First-principles data

- Al5 U1 (Cmmm, No. 65): r2SCAN meta-GGA modulus of rigidity 42 GPa, tensile modulus 108 GPa
- Heusler Cu2TiIn: r2SCAN meta-GGA total magnetic moment per atom 0.0 μ_B/atom
- Cu1 Ni3 O6 (R3, No. 146): r2SCAN meta-GGA maximum on-site magnetic moment 1.33 μ_B, μ0M 0.13 T, magnitude of the spin polarization at the Fermi level 100 %, energy advantage of parallel spin alignment over the best alternative arrangement -24 meV per magnetic atom
- Ba1 In2 Pd1 Sn1 (112) surface (I4mm, No. 107): r2SCAN meta-GGA non-dissociative H2O adsorption energy with the r2SCAN functional -0.66 eV
- Ga1 Ge1 Zr1 (131) surface (Cmcm, No. 63), slab: large: RPBE RPBE adsorption energy of O -1.14 eV
- B1 HfC (100) surface, slab: large: RPBE RPBE adsorption energy of H -0.39 eV, energy of adsorption of OH (GGA-RPBE) 0.02 eV, RPBE-calculated ΔE_ads(H) − ΔE_ads(OH) -0.41 eV
- Ba3 Cu1 Zn3 (20-1) surface (C2/m, No. 12): r2SCAN meta-GGA adsorption energy E_ads of H at the r2SCAN level -0.53 eV
- PdTe5 (P2/m): r2SCAN meta-GGA computed energy band gap 0.0 eV
- Ag16Mg7SnO32 (I-4): r2SCAN meta-GGA mass density 6.52 g/cc, energy above the convex hull of competing phases 102 meV/atom, cohesive energy 3.54 eV/atom, density of states at the Fermi energy 0.23 per eV per atom
- 1T-SiTe2 (P-3m1), (01-13) surface: r2SCAN+D4 work function Φ 4.9 eV
- β-SiB3, interstitial aluminum atom (Al_i): the study of a defect (r2SCAN, against HSE06's band edges) defect formation energy (DFE) with EF at the center of the band gap, under defect-favoring growth conditions 2.09 eV, formation energy of the interstitial with the Fermi level at midgap, referenced to the pure element 2.01 eV
- Bi1 Nb1 O22 Sr4 V6 (P1, No. 1): r2SCAN meta-GGA heat of formation -2.8 eV/atom
- PrLuSe3 (Cmcm): HSE06 hybrid DFT (remark: 4f levels left out) computed energy band gap 1.1 eV [experiment: band gap = 1.56 eV (powder, diffuse reflectance)]
- wurtzite MgSe (P63mc), start: r²SCAN: G0W0 from r2SCAN G0W0-corrected r2SCAN minimum direct band gap 4.61 eV, energy difference between the lowest direct and fundamental quasiparticle gaps (G₀W₀, r²SCAN starting point) 0.00 eV [experiment: MgSe (zinc blende, F-43m): band gap = 4.05 eV (300 K)]
- Ge6 Rh4 Y1 (I-42m, No. 121): DFT-LDA heat of formation -0.6 eV/atom
- Zr2Al3C4 (P63/mmc), (0001) surface: the study of adsorption in HSE06+D4 (starting from r2SCAN's structures) HSE06-D4 Ead of O -1.00 eV
- Fe1 Pd15 Se32 (P-1, No. 2): r2SCAN meta-GGA modulus of rigidity 31 GPa, tensile modulus 78 GPa
- Al1 Mn2 Rh3 (Cmmm, No. 65): r2SCAN meta-GGA volume 14 Å^3/atom
- Hf1 N4 Zr2 (Pnma, No. 62): a search for surface states (r2SCAN) computed part of the energy gap Eg taken up by surface states 0.00 eV, computed extent of occupied surface states into the band gap 0.00 eV, computed extent of unoccupied surface states into the band gap 0.00 eV
- O32 Si1 Zr15 (P1, No. 1): r2SCAN meta-GGA bulk modulus 189 GPa
- Mn3 N8 Sr8 (110) surface (C2/m, No. 12): r2SCAN meta-GGA E_surf 0.8 J m-2
- Ba1 Br6 Pb2 (P-31m, No. 162): HSE06 hybrid DFT computed energy band gap 4.1 eV
- PbSe3 (P21/m): optB86b-vdW computed direct band gap 0.26 eV
- Ca7 Ge6 (Pnma, No. 62): r2SCAN meta-GGA mass density 3.57 g/cc, energy above the convex hull of competing phases 14 meV/atom, cohesive energy 3.65 eV/atom, density of states at the Fermi energy 0.42 per eV per atom
- RbAg3Te2 (P-1), no spin: r2SCAN+rVV10 mass density 6.55 g/cc, cohesive energy 3.01 eV/atom
- η-MgZn2 (10-10) surface (P63/mmc, No. 194): r2SCAN meta-GGA work function Φ 4.0 eV
- Ge1 Pb3 Te4 (P4/mmm, No. 123): r2SCAN+rVV10 mass density 7.69 g/cc, energy above the convex hull of competing phases 55 meV/atom, cohesive energy 3.23 eV/atom
- trirutile-type Bi2MgO6 (110) surface: r2SCAN meta-GGA E_surf 1.1 J m-2
- wollastonite (CaSiO3) (P-1), P on Si's site: the study of a defect in HSE06 (with r2SCAN's lattice and size correction) depth of the defect donor level from the conduction band edge (HSE06 hybrid functional) 1.62 eV, acceptor transition level of the defect above the valence band maximum (HSE06) 5.06 eV, HSE06-calculated depth ΔE of the deepest defect level from the closer of Ec and Ev 1.62 eV
- Mo2 Nb3 Ti4 (P-1, No. 2): r2SCAN meta-GGA heat of formation 0.0 eV/atom
- N2 Nb1 Ti3 (Cmcm, No. 63): HSE06 hybrid DFT computed energy band gap 0.0 eV
- Hf1 Nb1 O4 (201) surface (C2/m, No. 12): r2SCAN meta-GGA VBM depth below vacuum 5.0 eV